Simulation summary

6H-SrIrO3 (C2/c) | r2SCAN | volume per atom 12.7 Å3/atom
CaMgBi2 (P4/nmm) | r²SCAN+rVV10 | volume per atom 29.4 Å3/atom
LiTl2CuSe4 (I-4) | HSE06 | volume per atom 26.4 Å3/atom
Sc4Mg3Cu (P4/mmm) | LDA | volume per atom 20.4 Å3/atom
Ca3AgV4(PO4)8 (C2/m) | r²SCAN+U | volume per atom 11.9 Å3/atom
Mg2Ga2Se3S2 (P-3m1) | r²SCAN+rVV10 | volume per atom 22.0 Å3/atom
Y7V8TcO32 (I-4) | r2SCAN | volume per atom 11.7 Å3/atom
Cu32Cd15FeO64 (I-4) | r²SCAN+U | volume per atom 10.6 Å3/atom
iron(III) arsenate (Pnma) | r²SCAN+U | volume per atom 11.9 Å3/atom [expt.: FeAsO4 (P21/c): volume 12.36 Å³/atom (diffraction)]
cadmium orthosilicate (Pnma) | r2SCAN | volume per atom 15.5 Å3/atom
CsNi2Se2 (I4/mmm) | r²SCAN+rVV10 | volume per atom 22.1 Å3/atom
Ta3NbSe2 (P4mm) | vdW-DF-cx | volume per atom 18.4 Å3/atom
Mg2HgTe3 (Cc) | r²SCAN+rVV10 | volume per atom 33.8 Å3/atom
Co3Cr4(PO4)6 (P-1) | r²SCAN+U | volume per atom 10.8 Å3/atom [expt.: volume 10.71 Å³/atom (diffraction)]
Ni13Ir3 (Amm2) | r2SCAN | volume per atom 11.4 Å3/atom
Ba16FeGe15Si16 (R3) | r2SCAN | volume per atom 26.6 Å3/atom
Gd7Sc8RuO16 (Pm) | r2SCAN | volume per atom 17.4 Å3/atom
lithium bismuthate (R-3) | HSE06 | volume per atom 12.5 Å3/atom
BaPt3Ga2 (P6/mmm) | r2SCAN | volume per atom 19.1 Å3/atom
Ti3P-type Nb3Si (P42/n) | r2SCAN | volume per atom 17.0 Å3/atom [expt.: volume 16.95 Å³/atom (diffraction)]
ZnInAsSe (Pmn21) | r²SCAN+rVV10 | volume per atom 25.3 Å3/atom
KLaO2 (R-3m) | r2SCAN | volume per atom 18.6 Å3/atom [expt.: volume 18.49 Å³/atom (diffraction)]
Ag16BiAl7B8O32 (I-4) | HSE06 | volume per atom 11.2 Å3/atom
Ta3ZnN (Cmcm) | r2SCAN | volume per atom 14.2 Å3/atom